| Formula | Space group | System | Method | Remark | Result | measured |
|---|---|---|---|---|---|---|
| iron telluride Fe₂Te₃ | R3̄ | - | MACE-MPA-0 (machine-learned potential) | - | volume 21.8 Å^3/atom | - |
| Ag₂BaSiS₃Se | Cmm2 | - | DFT (PBEsol) | doubtful | static dielectric constant 11.5 | - |
| Cu-Co-Al compound CuCo₂Al₃ | I4/mmm | - | PET-OMat-S (machine-learned potential) | without LO-TO splitting | maximum zone-center phonon frequency (no LO-TO splitting) 358 cm-1 | - |
| lanthanum cadmium platinum oxide La₂CdPtO₆ | R3̄ | +2.4% uniaxial strain along [1-100] | PET-OMAD-S+D3(BJ) (machine-learned potential) | - | energy relative to the unstrained structure 1.838 meV atom⁻¹; longitudinal stress in uniaxial tension (+) or compression (−) 2.376 GPa | - |
| Hf-Rh-Pd-Zn compound HfRhPdZn | I4̄m2 | - | PET-OMat-S (machine-learned potential) | - | heat of formation -0.76 eV per atom | - |
| Pb2Ge3 | R3m | - | DFT (r2SCAN) | - | crystallographic density D_x 6.992 g/cm3; average nearest-neighbor distance ⟨d_NN⟩ 2.613 angstrom; unit-cell parameter a 4.384 angstrom; c-axis lattice parameter 54.13 angstrom; mean Pb-site bond distance (CN = 4) 2.753 angstrom | - |
| CdTe | Pm-3m | - | DFT (PBEsol) | - | N(E) within ~0.2 eV of E_F 0.713 states/eV per atom; average Fermi velocity 7.850 10⁵ m/s | - |
| Nb2O5 | P-1 | - | rev-vdW-DF2 | - | volume 13.3 Å^3/atom | Nb2O5 (C2/c): volume = 11.91 Å³/atom (diffraction) |
| cesium rubidium manganese oxide CsRb₂MnO₄ | I4̄2m | at 1.5 GPa | PET-OMat-S (machine-learned potential) | - | volume 21.5 Å^3/atom | - |
| C2H2Cl4 | P21/c | - | HSE06+D3 | doubtful | effective mass of electrons 1.49 mₑ | - |
| C₅H₁₄ClN₃ | P2₁/c | at 4 GPa | HSE06+D3 | - | calculated lowest direct bandgap 5.895 eV | - |
| Pd-Co compound Pd₃Co | P6₃/mmc | - | DFT (PBEsol) | - | N(E) within ~0.2 eV of E_F 1.391 states/eV per atom; spin polarisation in the vicinity of the Fermi level -73.90 %; largest on-site spin moment 2.083 μ_B | Pd3Co (phase not stated): ordered moment = 2 μB (for Co, neutron diffraction) |
| C₄H₆N₄O₄ | R3̄ | at 4 GPa | rVV10 | - | lowest zone-centre optic mode frequency (negative when imaginary) 56.88 cm-1 | - |
| manganese iron selenide MnFe₃Se₄ | P4̄2m | - | rev-vdW-DF2+SOC | - | net spin moment 0.03 μB/atom | - |
| AuAg2Te2 | C2/m | +2.4% biaxial strain in the (010) plane | hybrid DFT (HSE06) | - | calculated band-gap energy 0.00 eV | - |
| Hf2N2Se | P63/mmc | +1.6% biaxial strain in the (0001) plane, other dimensions held | DFT (PBEsol) | - | effective mass of electrons 0.43 mₑ | - |